HSE06 predicts that AgInS2 (space group Amm2) has a calculated bandgap energy of 0.00 eV. When AgInS2 (phase not stated) is measured, the band gap is 1.9 eV (300 K, thermal gap).
r2SCAN+rVV10 predicts that TaSn₄S₆Se₄ (space group P3m1) has an E_f of -0.60 eV per atom.
MACE-MPA-0 (machine-learned potential) gives Fe₂TlTe₃ (space group Cmcm) an E_f of -0.08 eV per atom.
HSE06 gives Al3BN3Sb (space group Amm2) an electronic density of states near the Fermi level (within about 0.2 eV) of 0.109 states/eV per atom.
rSCAN predicts that Na₂FeSnS₄ (space group Fmm2) (in the Ag₂FeSnS₄ lattice) has a magnetic moment of 0.00 μB/atom.
r2SCAN predicts that Zr₂TiCo₃Cu₆ (space group Fmmm) ((001) in-plane biaxial strain of +0.8%) has a unit-cell parameter a of 5.056 Å, a b of 8.286 Å, a cell length c of 14.94 Å, a theoretical density of 8.365 g/cm3, an avg. NN distance r_NN of 2.448 Å and a shortest center-to-vertex distance in the Ti coordination polyhedron of 2.395 Å.
MACE-MPA-0 (machine-learned potential) gives Au₅PS₄Cl₂ (space group Cm) a volume of 24.4 Å³/atom.
PET-OMat-S (machine-learned potential) predicts that RbNa₅As₂ (space group Immm) ((010) in-plane biaxial strain of +0.5%) has an elastic strain energy of 0.154 meV/atom and a mean in-plane stress (negative in compression) of 0.150 GPa.
G0W0+BSE gives Ge3H12AlN (space group R3m) a binding energy of the lowest Q = 0 exciton of 0.951 eV, an energy of the lowest optically active exciton of 6.223 eV and a refractive index at λ = 589 nm from the Bethe–Salpeter equation of 1.785.
LC-ωPBE gives KBi₂NbSe₆ (space group C2/m) (remark: doubtful) a calculated lowest direct bandgap of 5.106 eV.
SevenNet-0 (machine-learned potential) gives CaCu₂Sn₂ (space group P4/nmm) (remark: without LO-TO splitting) an ω_max(Γ) of 193 cm⁻¹.
MACE-MPA-0 (machine-learned potential) predicts that MoMnIr₂ (space group P4/mmm) (remark: without LO-TO splitting) has an ω_max(Γ) of 199 cm⁻¹.
HSE06 predicts that SrCuSF (space group P4/nmm) (ε = -3.6% along [001], all other strain components zero) has a calculated lowest direct bandgap of 3.053 eV, a median optical transition energy of 7.829 eV, an elastic strain energy of 7.860 meV/atom and a stress along the uniaxial loading direction (positive for tension) of -3.904 GPa. In experiments on unstrained SrCuSF (P4/nmm), the band gap is 3.1 eV.
PBEsol predicts that Sc₂NAs (space group R3̄m) has a volume of 15.0 Å³/atom.
evGW@r2SCAN gives Rb2LaSbTe3S (space group Pm) a calculated bandgap energy of 2.56 eV.
WC predicts that Sr5PbSe6 (space group P-31m) (remark: doubtful) has an electron effective mass m* of 1.41 m0.